formula; space group; method; remark; result; experimental value
Ti9Fe4Ir3Bi2; Imm2; r2SCAN meta-GGA; the magnetic order is undecided; "largest atomic moment 2.90 μB; magnetisation 0.00 T; size of the spin polarisation at Fermi level 0.00 %"; -
Ti9C6Sb2; C2/m; r2SCAN meta-GGA; the magnetic order is undecided; "largest atomic moment 0.06 μB; magnetisation 0.03 T; size of the spin polarisation at Fermi level 16 %; lead of parallel spins over the best other order 0.6 meV per magnetic atom"; -
MnCoSb; P4/nmm; r2SCAN meta-GGA; -; "largest atomic moment 3.81 μB; magnetisation 1.18 T; size of the spin polarisation at Fermi level 36 %; lead of parallel spins over the best other order 7.8 meV per magnetic atom"; MnCoSb (Fm-3m): saturation moment per atom 1.333 μB (magnetization)
GdZr7O15F; P1; r2SCAN meta-GGA; the magnetic order is undecided; "largest atomic moment 6.83 μB; magnetisation 0.29 T; lead of parallel spins over the best other order 0.0 meV per magnetic atom"; -
LaMgCo4; F-43m; r2SCAN meta-GGA; -; "largest atomic moment 1.65 μB; magnetisation 0.68 T; size of the spin polarisation at Fermi level 77 %"; -
iron vanadate; P3121; r²SCAN+U; -; "largest atomic moment 3.78 μB; magnetisation 0.00 T; lead of parallel spins over the best other order -18.3 meV per magnetic atom"; FeVO4 (P-1): ordered moment 4.51 μB (for Fe, the largest of three sites, along the ellipse's major axis, at 2 K, by neutron diffraction)
2H-vanadium diselenide; P63/mmc; r²SCAN+rVV10; -; "largest atomic moment 1.05 μB; magnetisation 0.00 T; lead of parallel spins over the best other order -2 meV per magnetic atom"; -
Co16BeAl15; Cmmm; r2SCAN meta-GGA; -; "largest atomic moment 0.58 μB; magnetisation 0.00 T; size of the spin polarisation at Fermi level 0.00 %"; -
K2Ba(VO)2(P2O7)2; Cm; r²SCAN+U; the magnetic order is undecided; "largest atomic moment 0.71 μB; magnetisation 0.00 T; lead of parallel spins over the best other order 0.0 meV per magnetic atom"; -
Heusler Co2TiGe; -; r2SCAN meta-GGA; -; "largest atomic moment 1.20 μB; magnetisation 0.48 T; size of the spin polarisation at Fermi level 100 %; lead of parallel spins over the best other order 141 meV per magnetic atom"; saturation moment per atom 0.485 μB (L2_1 Heusler, 5 K, SQUID magnetometry)
Bi11MnO11(SO3)6F; P1; r2SCAN meta-GGA; the magnetic order is undecided; "largest atomic moment 4.21 μB; magnetisation 0.09 T; lead of parallel spins over the best other order 0.0 meV per magnetic atom"; -
Fe12O13; P1; r²SCAN+U+rVV10; -; "largest atomic moment 3.82 μB; magnetisation 0.00 T; lead of parallel spins over the best other order -78.7 meV per magnetic atom"; -
12R-Cs2NaCrF6; -; r²SCAN+U; the magnetic order is undecided; "largest atomic moment 2.42 μB; magnetisation 0.21 T; lead of parallel spins over the best other order 0.0 meV per magnetic atom"; -
Zr2Se; P4/nmm; r2SCAN meta-GGA; the magnetic order is undecided; "largest atomic moment 0.30 μB; magnetisation 0.00 T; size of the spin polarisation at Fermi level 0.00 %"; -
Mn2Ni5Al; P4/mmm; r2SCAN meta-GGA; -; "largest atomic moment 3.66 μB; magnetisation 1.30 T; size of the spin polarisation at Fermi level 34 %; lead of parallel spins over the best other order 65 meV per magnetic atom"; -
CaRhO3; Pnma; r2SCAN meta-GGA; the magnetic order is undecided; "largest atomic moment 0.55 μB; magnetisation 0.00 T; size of the spin polarisation at Fermi level 0.00 %; lead of parallel spins over the best other order 0.0 meV per magnetic atom"; -
Gd2BeO4; Pnma; HSE06 hybrid DFT; -; "largest atomic moment 6.87 μB; magnetisation 0.00 T; lead of parallel spins over the best other order -3 meV per magnetic atom"; -
CuV2O5; Pnma; r2SCAN meta-GGA; -; "largest atomic moment 0.68 μB; magnetisation 0.00 T; lead of parallel spins over the best other order -3 meV per magnetic atom"; -
AlCrO3; R-3; r2SCAN meta-GGA; -; "largest atomic moment 2.38 μB; magnetisation 0.00 T; lead of parallel spins over the best other order -97 meV per magnetic atom"; -
Be2B5C5; P21/m; r2SCAN meta-GGA; -; "largest atomic moment 0.17 μB; magnetisation 0.00 T; size of the spin polarisation at Fermi level 0.00 %; lead of parallel spins over the best other order -9 meV per magnetic atom"; -
Pu4Tc7Ge6; Im-3m; DFT (PBEsol); -; "largest atomic moment 4.03 μB; magnetisation 0.53 T; size of the spin polarisation at Fermi level 27 %; lead of parallel spins over the best other order 129 meV per magnetic atom"; -
Ti2VC3; P63/mmc; r2SCAN meta-GGA; -; "largest atomic moment 0.41 μB; magnetisation 0.12 T; size of the spin polarisation at Fermi level 8 %; lead of parallel spins over the best other order 11 meV per magnetic atom"; -
titanium aluminide; R-3m; r2SCAN meta-GGA; the magnetic order is undecided; "largest atomic moment 0.41 μB; magnetisation 0.00 T; size of the spin polarisation at Fermi level 0.00 %; lead of parallel spins over the best other order -1 meV per magnetic atom"; -
Zn13VO14; P3; r2SCAN meta-GGA; the magnetic order is undecided; "largest atomic moment 1.48 μB; magnetisation 0.07 T; size of the spin polarisation at Fermi level 5 %; lead of parallel spins over the best other order 0.0 meV per magnetic atom"; -
LaNiO3; P21/c; r2SCAN meta-GGA; the magnetic order is undecided; "largest atomic moment 0.83 μB; magnetisation 0.00 T; lead of parallel spins over the best other order -1 meV per magnetic atom"; -
La47MgNi15C; Cm; r2SCAN meta-GGA; the magnetic order is undecided; "largest atomic moment 0.08 μB; magnetisation 0.01 T; size of the spin polarisation at Fermi level 2 %"; -
V7S8; P3121; r2SCAN meta-GGA; the magnetic order is undecided; "largest atomic moment 2.16 μB; magnetisation 0.05 T"; -
Li15MnO8; Pm; r2SCAN meta-GGA; -; "largest atomic moment 3.28 μB; magnetisation 0.00 T; lead of parallel spins over the best other order -1 meV per magnetic atom"; -
CoMnSiO4; Pnma; r²SCAN+U; -; "largest atomic moment 4.23 μB; magnetisation 0.00 T; lead of parallel spins over the best other order -21 meV per magnetic atom"; -
GdPd15SbSe31; P1; r²SCAN+rVV10; the magnetic order is undecided; "largest atomic moment 7.00 μB; magnetisation 0.08 T; lead of parallel spins over the best other order 0.0 meV per magnetic atom"; -
CaBiNiTaO6; Pc; HSE06 hybrid DFT; -; "largest atomic moment 1.73 μB; magnetisation 0.00 T; lead of parallel spins over the best other order -4 meV per magnetic atom"; -
Pb12Ti10NbTcO36; Fmm2; r2SCAN meta-GGA; -; "largest atomic moment 2.19 μB; magnetisation 0.00 T; lead of parallel spins over the best other order -12 meV per magnetic atom"; -